mBEEF predicts that C2La2Pb3SiW4 [I4mm, tetragonal] has an electronic density of states near the Fermi level (within about 0.4 eV) of 0.549 states/eV per atom.
HSE12s predicts that AsHf2SiTe2 [P-4m2, tetragonal] has an electronic density of states near the Fermi level (within about 0.4 eV) of 0.202 states/eV per atom.
LAK predicts that AlBaO6SrW [F-43m, cubic] has an electronic density of states near the Fermi level (within about 0.4 eV) of 0.476 states/eV per atom.
r2SCAN meta-GGA predicts that Cu6InRh3Sn2 [C2/m, monoclinic] (+3% shear strain between [010] and [100]) has an electronic density of states near the Fermi level (within about 0.4 eV) of 0.359 states/eV per atom, an elastic strain energy of 2.723 meV atom⁻¹ and a τ_shear of 2.062 GPa.
r2SCAN+D3(BJ)-ATM gives B3Ga4Sb7 [R3m, rhombohedral] an electronic density of states near the Fermi level (within about 0.4 eV) of 0.051 states/eV per atom.
DFT-LDA gives S2Se2SnTi [P1, triclinic] an electronic density of states near the Fermi level (within about 0.4 eV) of 0.308 states/eV per atom.
optB88-vdW predicts that BaCa3LaSr [I4/mmm, tetragonal] has an electronic density of states near the Fermi level (within about 0.4 eV) of 1.425 states/eV per atom and an energy of mixing ΔE_mix (reference states: BaSr2Ca3 and BaLa2Ca3, both in space group P4/mmm) of 16.99 meV atom⁻¹.
WC gives AlFe2Mn4Pb [I4/mmm, tetragonal] an electronic density of states near the Fermi level (within about 0.4 eV) of 0.950 states/eV per atom, a spin polarisation near the Fermi level of 5.17 % and a largest local magnetic moment (spin contribution) of 2.126 μ_B.
HSE06 hybrid DFT predicts that In3MgSc2 [P2/m, monoclinic] has an electronic density of states near the Fermi level (within about 0.4 eV) of 0.490 states/eV per atom.
r2SCAN+rVV10 gives L10 AgPd (1 + 1 superlattice) an electronic density of states near the Fermi level (within about 0.4 eV) of 0.477 states/eV per atom, an unscreened plasma energy averaged over polarisation directions of 6.994 eV, a bare in-plane plasma frequency ω_p,ab of 7.192 eV, an intraband plasma frequency ω_p (E ∥ c) of 6.579 eV, a ρ × λ (directional average) of 9.531 10⁻¹⁶ Ω m² and an ab-plane ρ × λ of 8.587 10⁻¹⁶ Ω m².
DFT (PBEsol) gives BaPtSnSi2 [I4mm] an electronic density of states near the Fermi level (within about 0.4 eV) of 0.333 states/eV per atom, a Voigt–Reuss–Hill shear modulus of 45.94 GPa, an isotropic Young's modulus in the Voigt–Reuss–Hill (VRH) scheme of 117.8 GPa, a c11 of 148.8 GPa, a c12 of 61.74 GPa and a c13 of 60.96 GPa.
r2SCAN+rVV10 predicts that GePb9Sn2 [P3m1, trigonal] has an electronic density of states near the Fermi level (within about 0.4 eV) of 0.311 states/eV per atom.
HSE06 hybrid DFT predicts that Ti3RhCo2 [P4/mmm] has an electronic density of states near the Fermi level (within about 0.4 eV) of 0.490 states/eV per atom and a spin polarisation near the Fermi level of 45.44 %.
r2SCAN meta-GGA predicts that BiInO2Y6 [Fm-3m, cubic] has an electronic density of states near the Fermi level (within about 0.4 eV) of 0.830 states/eV per atom, a largest normal-mode wavenumber at the simulation cell's Brillouin-zone center of 359.8 1/cm and an energy of mixing ΔE_mix (reference states: Y3InO and Y3BiO, both in space group Pm-3m) of 3.667 meV atom⁻¹.
r2SCAN meta-GGA gives GeScTi [P4/nmm, tetragonal] an electronic density of states near the Fermi level (within about 0.4 eV) of 0.773 states/eV per atom and a largest normal-mode wavenumber at the simulation cell's Brillouin-zone center of 314.4 1/cm.
optPBE-vdW gives theta-manganese mononitride [I4/mmm, tetragonal] (+2.4% biaxial strain in the (001) plane, other dimensions held) an electronic density of states near the Fermi level (within about 0.4 eV) of 0.448 states/eV per atom, a largest local magnetic moment (spin contribution) of 3.218 μ_B, an elastic strain energy of 15.03 meV atom⁻¹ and a mean in-plane stress (negative in compression) of 10.26 GPa. Measurements on unstrained MnN (theta-MnN, tetragonally distorted NaCl type, I4/mmm) find an ordered moment of 3.3 μB (for Mn, 300 K, neutron powder diffraction).